At the DFT-PBE level, NaCo5O8 (F-43m) shows a site magnetic moment (max.) of 2.32 μ_B, a saturation magnetic polarisation J_s of 0.34 T, a modulus of the electron spin polarization P(E_F) of 96 % and an energy by which FM order is favored over the best competing order of 34 meV per magnetic atom.
According to DFT-r2SCAN, MgMn6Ge6 (Cmmm, No. 65) has a computed bandgap of 0.00 eV.
According to DFT-HSE06, thallium(I) bromide (R-3, No. 148) has a computed bandgap of 2.87 eV. In experiments on TlBr (CsCl type, Pm-3m), the band gap is 2.68 eV.
At the DFT-r2SCAN level, Na2Ga2Se3 (C2/m) shows a heat of formation of -1.02 eV/atom.
At the r2SCAN+D3 level, Cu3I4 (P-43m, No. 215) shows a heat of formation of -0.20 eV/atom.
At the DFT-r2SCAN level, Sr2LaRuO6 (P21, No. 4) shows a maximum altermagnetic splitting ΔE_max of 0.13 eV, a mean altermagnetic band splitting of 0.022 eV and an energy of the lowest non-altermagnetic order relative to the lowest altermagnetic order of 0.1 meV per magnetic atom.
At the DFT-r2SCAN level, NaGaGe2O6 (C2/c, No. 15) shows a mean atomic volume of 11.4 Å3/atom. Measurements on NaGaGe2O6 (C2/c) find a volume of 11.46 Å³/atom (293 K, diffraction).
According to DFT (LDA), potassium tetrabromoplatinate(II) (P4/mmm, No. 123) (compare: mixture) has a DFT-LDA bandgap E_g of 1.24 eV.
According to DFT-r2SCAN, LiSc2Mo2N5 (P63/mmc, No. 194) (treated as non-magnetic) has a mean atomic volume of 10.3 Å3/atom.
At the r2SCAN+rVV10 level, LiZnScN2 (P3m1, No. 156) shows a volumetric mass density of 4.77 g/cm³, a formation energy with respect to competing phases of 53 meV atom⁻¹ and an E_coh of 4.52 eV/atom.
According to the learned potential PET-MAD, at its own relaxed structure and not DFT's, KCd4P3 (Cmcm, No. 63) has an equilibrium volume predicted by a machine-learned interatomic potential of 25.71 Å3/atom, a MLIP formation energy (MLIP-relaxed structures) of -0.272 eV/atom and a ML-potential decomposition energy (negative if stable, all structures relaxed with the same potential) of 39 meV atom⁻¹. In experiments on KCd4P3 (R-3m), the volume is 24.20 Å³/atom (200 K, diffraction).
At the r2SCAN+U level, CsMnAlF6 (Imma, No. 74) shows a net magnetic moment μ of 0.00 Bohr magnetons per atom.
According to r2SCAN+rVV10, Y12Ni3Zn4 (R3, No. 146) has a net magnetic moment μ of 0.00 Bohr magnetons per atom.
According to DFT-r2SCAN, PtAu7In2 (Amm2, No. 38) (treated as non-magnetic) has a mean atomic volume of 17.9 Å3/atom.
At the DFT-PBE level, gallium phosphate (I-4, No. 82) shows a heat of formation of -2.10 eV/atom. When GaPO4 (trigonal, P3121) is measured, the formation enthalpy is -1413 kJ/mol.
According to DFT-PBE, W2OsB (P212121, No. 19) has a mean atomic volume of 13.0 Å3/atom.
At the DFT-r2SCAN level, Tl2CuFeO5 (P-6m2) shows a mean atomic volume of 13.7 Å3/atom.
At the DFT-r2SCAN level, Sr2BN2Br (R-3m) shows a volumetric mass density of 3.74 g/cm³, a formation energy with respect to competing phases of -49 meV atom⁻¹ and an E_coh of 5.06 eV/atom. Experimentally, Sr2BN2Br (trigonal) has a density of 3.77 g/cm³ (X-ray density).
According to DFT-HSE06, Sr2PN3 (Cm, No. 8) has a mean atomic volume of 14.6 Å3/atom.
According to DFT-r2SCAN, Ni2Be9B (R3m) has a mean atomic volume of 7.8 Å3/atom.
At the DFT-PBE level, ZrTaCH (P-3m1, No. 164) shows a mean atomic volume of 11.9 Å3/atom.
According to DFT-r2SCAN, Pd3Pb2Te (Cmcm, No. 63) has a heat of formation of -0.35 eV/atom.
According to DFT-r2SCAN, strontium metaniobate (P-31m, No. 162) has a mean atomic volume of 14.4 Å3/atom. When SrNb2O6 (P21/c) is measured, the volume is 13.18 Å³/atom (diffraction).
At the DFT-r2SCAN level, Cd(AsF6)F (Pmma, No. 51) (treated as non-magnetic) shows a heat of formation of -2.34 eV/atom.
According to r2SCAN+U, Li2CrCl2F2 (Fdd2, No. 43) has a heat of formation of -2.26 eV/atom.
According to r2SCAN+rVV10, Cu2TcCl6 (R-3) has a net magnetic moment μ of 0.00 Bohr magnetons per atom.
According to DFT-PBE, RbKIBr (Pmmn, No. 59) has a computed E_g^dir of 3.68 eV.
At the DFT-HSE06 level, β-lithium gallate shows a heat of formation of -2.12 eV/atom.
At the r2SCAN+rVV10 level, RbGa25Ge23Te24 (R3, No. 146) shows a bulk modulus K of 18 GPa.
According to r2SCAN+U, Ba2VWO6 (P1) has a heat of formation of -2.80 eV/atom.
According to r2SCAN+U+rVV10, V2O3(OH) (Pm) has a heat of formation of -2.20 eV/atom.
At the DFT-r2SCAN level, the (10-10) Zr4Re5Tc3 surface (P-6m2, No. 187) shows a surface energy of 2.74 J/m2.